{"formula": "PbSSeSn(11-20)", "sg": "R3m", "case": "slab thickness = 8.4 Å", "xc": "HSE06", "mean distance to the nearest neighbour [Å]": 2.715, "distance between the film's outermost nuclei [Å]": 6.698, "shortest distance between two atoms [Å]": 2.618}
{"formula": "CdMgSe3Zn(010)", "sg": "Imm2", "case": "slab thickness = 8.3 Å", "xc": "HISS", "electron affinity [eV]": 3.59}
{"formula": "HfIn2O7Si(010)", "sg": "Cm", "case": "slab thickness = 13.2 Å", "xc": "PBEsol", "ionization energy [eV]": 6.87}
{"formula": "C6Mn2N6Ru", "sg": "P-31m", "case": "neutral interstitial H (H(i)), 30-atom supercell, referenced to the pure elements", "xc": "r²SCAN+rVV10", "remark": "doubtful: it includes the strain energy of another functional's geometry", "defect formation energy [eV]": 1.27}
{"formula": "CoCuIn3", "sg": "P3m1", "case": "Sn incorporated on the In sublattice (Sn(In)) (next to 3 Co and 3 Cu), site fraction 1/18", "xc": "r²SCAN+rVV10", "density of states within about 0.4 eV of the Fermi level [states/eV per atom]": 0.381}
{"formula": "AuNb5Pd4(101)", "sg": "P4/mmm", "case": "slab thickness = 11.1 Å", "xc": "r2SCAN", "mean distance to the nearest neighbour [Å]": 2.734, "distance between the film's outermost nuclei [Å]": 10.29, "shortest distance between two atoms [Å]": 2.625}
{"formula": "Al2Ga3Sb5(100)", "sg": "C2", "case": "slab thickness = 19.4 Å", "xc": "HSE06", "electron affinity [eV]": 4.11}
{"formula": "Ba2IrNZn", "sg": "P4/mmm", "xc": "PBEsol", "elastic constant C33 [GPa]": 316.2, "elastic constant C44 [GPa]": 22.69, "Poisson's ratio (Hill average)": 0.298}
{"formula": "AuBaInZn", "sg": "R3m", "case": "neutral vacant In site (Va(In)), 32-atom supercell", "xc": "PBEsol", "density of states within about 0.4 eV of the Fermi level [states/eV per atom]": 0.648}
{"formula": "AlCuY", "sg": "P-62m", "case": "neutral vacant Cu site (Va(Cu)) (next to 3 Al and 6 Y), 27-atom supercell", "xc": "r2SCAN", "mean outward shift of the defect site's first shell of neighbours [Å]": 0.006, "largest shift of a host atom [Å]": 0.134}
{"formula": "GaInO4Zn", "sg": "R3m", "case": "Mn incorporated on the Zn sublattice (Mn(Zn)), site fraction 1/4", "xc": "HSE06", "calculated widest gap near the Fermi level [eV]": 1.677, "calculated gap between filled and empty levels [eV]": 1.677, "net spin moment of the cell [μB]": 5, "largest spin moment on one atom [μB]": 4.280, "lab value": "undoped GaInO4Zn (R-3m): band gap = 3.27 eV (powder, optical gap)"}
{"formula": "AsP", "case": "free-standing 2D crystal", "xc": "TASK", "ionization energy [eV]": 5.96}
{"formula": "ClIZr", "sg": "C2/m", "xc": "LDA", "remark": "doubtful: it includes the strain energy of another functional's geometry", "energy of formation [eV/atom]": -1.61}
{"formula": "CoHfRhSc(110)", "sg": "F-43m", "case": "slab thickness = 4.5 Å", "xc": "r²SCAN+SOC", "work function [eV]": 3.82}
{"formula": "CaLaY2Ru", "sg": "P4/mmm", "xc": "r2SCAN", "density of states within about 0.4 eV of the Fermi level [states/eV per atom]": 0.983}
{"formula": "Ag2Ca", "sg": "Imma", "case": "Hf incorporated on the Ca sublattice (Hf(Ca)), site fraction 1/8", "xc": "PBEsol", "remark": "doubtful", "substitution energy [eV]": 1.83}
{"formula": "Cd7S2Te5", "sg": "R3m", "case": "neutral Te vacancy (site 4 of 5), 42-atom cell, from the pure elements", "xc": "AM05", "remark": "doubtful: it includes the strain energy of another functional's geometry", "defect formation energy [eV]": 2.63}
{"formula": "AlAs6Ga6InSb2", "sg": "Pm", "xc": "GAM", "reflectance at 589 nm [%]": 42.92, "refractive index at 589 nm": 3.953, "extinction coefficient at 589 nm": 1.780, "refractive index at 193 nm": 0.889, "extinction coefficient at 193 nm": 2.240}
{"formula": "CMgN2", "sg": "R-3m", "case": "Pb incorporated on the Mg sublattice (Pb(Mg)), 12.5% Pb substitution", "xc": "DD-r²SCANH", "calculated widest gap near the Fermi level [eV]": 5.068, "calculated gap between filled and empty levels [eV]": 5.068}
{"formula": "Mo3Ta3W2(010)", "sg": "Immm", "case": "slab thickness = 6.7 Å", "xc": "PET-OMAD-S (machine-learned potential)", "surface energy [J/m2]": 3.14}
{"formula": "Ga2STe2(100)", "sg": "Imm2", "case": "slab thickness = 8.2 Å", "xc": "r2SCAN", "electron affinity [eV]": 3.92}
{"formula": "BGaMo2(11-20)", "sg": "P63/mmc", "case": "slab thickness = 7.7 Å", "xc": "PBEsol", "work function [eV]": 4.16}
{"formula": "Ag2CuZn3(010)", "sg": "Cmmm", "case": "slab thickness = 19.0 Å", "xc": "PBEsol", "work function [eV]": 4.72}
{"formula": "Al2Ga3InN6(100)", "sg": "C2", "case": "slab thickness = 4.8 Å", "xc": "optPBE-vdW", "remark": "doubtful: it includes the strain energy of another functional's geometry", "surface energy [J/m2]": 2.17}
{"formula": "EuRhSi3", "sg": "I4mm", "xc": "PBEsol", "energy of formation [eV/atom]": -0.83}
{"formula": "GaN8Sc7", "sg": "C2/m", "case": "neutral interstitial H (H(i)), 32-atom supercell", "xc": "r2SCAN", "largest shift of a host atom [Å]": 0.240}
{"formula": "MoW5S3Te9", "sg": "Cm", "case": "far pair", "xc": "HSE06", "remark": "doubtful: it includes the strain energy of another functional's geometry", "interaction energy of the pair (negative for attraction) [eV]": 0.001}
{"formula": "AlGe3Sr2Zn4", "sg": "P-4m2", "case": "neutral vacant Zn site (Va(Zn)) (site 3 of 3), 30-atom supercell, referenced to the pure elements", "xc": "PET-MAD-S 1.6 (machine-learned potential)", "defect formation energy [eV]": 0.92}
{"formula": "mohite (Cu2S3Sn)", "xc": "PBEsol", "volume [Å³/atom]": 19.6, "lab value": "volume = 20.11 Å³/atom (diffraction)"}
{"formula": "Al2C", "sg": "P63/mmc", "case": "(10-10) surface, 13.5 Å film", "xc": "r2SCAN", "remark": "doubtful", "work function [eV]": 3.35}
{"formula": "BaGa3Pt", "sg": "I4mm", "xc": "r2SCAN", "volume [Å³/atom]": 21.8}
{"formula": "defect chalcopyrite Al2Te4Zn", "case": "Pb incorporated on the Al sublattice (Pb(Al)) (site 2 of 2), site fraction 1/10", "xc": "vdW-DF-cx", "remark": "doubtful: it includes the strain energy of another functional's geometry", "substitution energy [eV]": 1.45}